[PBE] MgNi2P in Pnma, (100) surface, 9.6 Å film: density of states within about 0.2 eV of the Fermi level = 0.409 states/eV per atom
[r2SCAN] Zr3WRu2Si3 in Amm2, (010) surface, 11.8 Å film: density of states within about 0.2 eV of the Fermi level = 0.566 states/eV per atom
[LDA] NbS2 in R-3m, #166: density of states within about 0.2 eV of the Fermi level = 0.544 states/eV per atom, mean Fermi velocity = 4.744 10⁵ m/s
[PBEsol] WMoN2 in Pmm2: density of states within about 0.2 eV of the Fermi level = 0.517 states/eV per atom, shear modulus (Hill average) = 182.4 GPa, Young's modulus (Hill average) = 473.4 GPa
[LDA] MnP-type IrSi in Pnma, #62, (001) facet, 12.6 Å thick: density of states within about 0.2 eV of the Fermi level = 0.449 states/eV per atom
[LDA] LiAuSn2 in P-3m1, #164: density of states within about 0.2 eV of the Fermi level = 0.355 states/eV per atom, mean Fermi velocity = 9.859 10⁵ m/s
[r2SCAN] TaW in Cmme, #67, (110) facet, 9.2 Å thick: density of states within about 0.2 eV of the Fermi level = 0.950 states/eV per atom
[LDA] MgPb, (100)-oriented film, thickness ≈ 11 Å, indices referred to the ordered cell, Zn substituted for the outermost Mg: density of states within about 0.2 eV of the Fermi level = 0.433 states/eV per atom
[PBE] ordered Ta0.5Nb0.5As0.5P0.5 in Imm2, #44, (100) facet, 10.1 Å thick: density of states within about 0.2 eV of the Fermi level = 0.488 states/eV per atom
[r2SCAN] NiFe in Pmma, #51: density of states within about 0.2 eV of the Fermi level = 0.539 states/eV per atom, mean Fermi velocity = 4.733 10⁵ m/s, spin polarisation near the Fermi level = -51.31 %, largest spin moment on one atom = 3.031 μB [lab value: NiFe (alloy, Fm-3m): ordered moment 2.6 μB (for Fe, neutron diffuse scattering)]
[WC] rock-salt ScSb in Fm-3m, #225, (001) facet, 8.8 Å thick: density of states within about 0.2 eV of the Fermi level = 0.185 states/eV per atom
[PBEsol] PbBi in P4/mmm: density of states within about 0.2 eV of the Fermi level = 0.518 states/eV per atom, mean Fermi velocity = 11.47 10⁵ m/s
[PBEsol] NiSn in Pnma, (001) surface, 8.7 Å film: density of states within about 0.2 eV of the Fermi level = 0.597 states/eV per atom
[LDA] rock-salt MnO in Fm-3m, #225, (001) facet, 6.7 Å thick (remark: not the ground state): density of states within about 0.2 eV of the Fermi level = 0.291 states/eV per atom, spin polarisation near the Fermi level = 18.35 %, largest spin moment on one atom = 4.779 μB
[PBEsol] Pt3Au in C2/c, #15, (001) facet, 4.6 Å thick: density of states within about 0.2 eV of the Fermi level = 1.440 states/eV per atom
[PBE] CoPdNi in I4mm, #107, (100) facet, 5.3 Å thick: density of states within about 0.2 eV of the Fermi level = 1.311 states/eV per atom, spin polarisation near the Fermi level = -76.98 %, largest spin moment on one atom = 1.995 μB
[PBEsol] hcp Cd in P6_3/mmc, #194, (0001) facet, 7.9 Å thick (remark: doubtful): density of states within about 0.2 eV of the Fermi level = 0.354 states/eV per atom
[PBE] VAu4 in I4/m, #87, (110) facet, 4.6 Å thick: density of states within about 0.2 eV of the Fermi level = 0.793 states/eV per atom, spin polarisation near the Fermi level = 61.75 %, largest spin moment on one atom = 2.073 μB
[PBEsol] YAuPb, (110) film, about 10 Å thick, with Ir for the outermost Au: density of states within about 0.2 eV of the Fermi level = 0.570 states/eV per atom
[PBE+D3(BJ)] InSbTe3 in R3m (remark: doubtful): density of states within about 0.2 eV of the Fermi level = 0.178 states/eV per atom
[PBE] TaTiRu2 in P4/mmm, #123, (110) facet, 4.4 Å thick: density of states within about 0.2 eV of the Fermi level = 0.794 states/eV per atom
[r2SCAN+D3(BJ)] TaSn3Se8 in C2/m, sheet, 2 layers (remark: doubtful): density of states within about 0.2 eV of the Fermi level = 0.230 states/eV per atom
[PBE] Fe2CoNi in P4/mmm, #123, (110) facet, 8.1 Å thick: density of states within about 0.2 eV of the Fermi level = 0.726 states/eV per atom, spin polarisation near the Fermi level = -62.92 %, largest spin moment on one atom = 2.974 μB
[LDA] Ba2IrO4 in I4/mmm, #139, (001) facet, 13.1 Å thick: density of states within about 0.2 eV of the Fermi level = 0.480 states/eV per atom
[PBE] PdTeSe in P3m1, #156, (11-20) facet, 7.8 Å thick: density of states within about 0.2 eV of the Fermi level = 0.529 states/eV per atom
[PBEsol] Zr2TiC3 in Immm, #71, (001) facet, 14.6 Å thick: density of states within about 0.2 eV of the Fermi level = 0.284 states/eV per atom
[PBE] C11b WSi2, (001) facet, 7.9 Å thick: density of states within about 0.2 eV of the Fermi level = 0.626 states/eV per atom
[LDA] NbRu2Al in P4/mmm, #123: density of states within about 0.2 eV of the Fermi level = 0.317 states/eV per atom, mean Fermi velocity = 4.379 10⁵ m/s
[r2SCAN] Ir2Ni, (0001)-oriented film, thickness ≈ 13 Å, indexed as {111} in the underlying cubic cell: density of states within about 0.2 eV of the Fermi level = 0.982 states/eV per atom, spin polarisation near the Fermi level = 11.77 %, largest spin moment on one atom = 0.905 μB
[PBEsol] L11 NiCu, (10-10) facet, 4.2 Å thick: density of states within about 0.2 eV of the Fermi level = 1.331 states/eV per atom
[PBE] LuNi2Ge2 in I4/mmm, #139, (100) facet, 8.1 Å thick: density of states within about 0.2 eV of the Fermi level = 0.613 states/eV per atom
[PBE] B2 ScRu: density of states within about 0.2 eV of the Fermi level = 0.962 states/eV per atom